Calculated properties

compound, space group, case, experiment, functional, remark, result
ZrTaGe₂Si₂, "C2, no. 5", -, -, DFT (PBEsol), -, "⟨dNN⟩ (Zr site, 14-fold coordination) 2.947 Å"
chalcopyrite CuAlSe2, I-42d, -, "band gap = 2.72 eV (298 K, direct)", HSE06 hybrid DFT, -, theoretical bandgap 2.27 eV
layered perovskite La₂Ag₂Ti₃O₁₀, -, at 5 GPa, -, DFT-LDA, -, volume change -2.978 %
GaYN₂, "Cm, no. 8", -, -, DFT (PBE), -, crystal density 5.272 g cm⁻³; ⟨dNN⟩ 2.057 Å; unit-cell parameter a 12.26 Å; unit-cell edge length b 3.544 Å; cell parameter along the c axis 8.198 Å; lattice angle β of the conventional cell 97.94 deg
Na4SnO4, P-1, -, -, DFT (PBEsol), -, unit-cell parameter a 5.874 Å; unit-cell edge length b 5.887 Å; cell parameter along the c axis 8.847 Å; crystal density 3.386 g cm⁻³; ⟨dNN⟩ 2.129 Å; distance from sodium to the closest atom in its first coordination shell 2.299 Å
rhombohedral aluminum carbide, "R3̄m, no. 166", under biaxial strain of +1.6% in the (0001) plane, unstrained Al4C3 (R-3m): band gap = 3.0 eV (approximate value), PBE+D3, -, theoretical bandgap 1.42 eV
zinc-blende gallium bismuthide, -, at 2 GPa, -, rSCAN, -, electronic DOS in a window of about ±0.2 eV centered on the Fermi energy 0.054 states/eV per atom
1T-tin diselenide, -, strained +3% in shear between [11̄00] and [112̄0], -, MACE-MPA-0+D3(BJ) (machine-learned potential), -, minimum optical phonon frequency ω_min at the Γ point (imaginary modes negative) 116.7 cm-1
SiGe3, P3m1, -, -, PBEsol0, -, theoretical smallest valence-to-conduction band gap at the same k-point 1.636 eV
Al₃Nb₃N₈, "P6̄, no. 174", -, -, DFT-LDA, doubtful, direction-averaged hole mass mh (harmonic mean) 1.336 mₑ
Pb₂TiSnO₆, "Fm3̄m, no. 225", -, -, DFT (PBEsol), -, electron effective mass 0.28 mₑ
2H-AgGaO2, P63/mmc, -, "AgGaO2 (Pna21): volume = 13.59 Å³/atom (293 K, diffraction)", PBE+D3(BJ), -, V/N 12.3 Å3/atom
ordered CoS₀.₅Se₀.₅, "P3m1, no. 156", -, -, DFT-LDA, -, theoretical bandgap 0.00 eV
TiIrSi4, R-3m, -, -, PET-OMat-S (machine-learned potential), -, formation energy per atom -0.38 eV/atom
Sn2GeSi, Pmm2, -2.25% uniaxial strain along [100], -, DFT (PBE), -, maximum distance from Si to its first-shell neighbors 2.632 Å; strain averaged over the two transverse directions 0.559 %
germanium telluride, "Pnma, no. 62", -, -, PET-OMat-S (machine-learned potential), doubtful: it includes the strain energy of another functional's geometry, energy relative to the rock-salt phase -8.78 meV per atom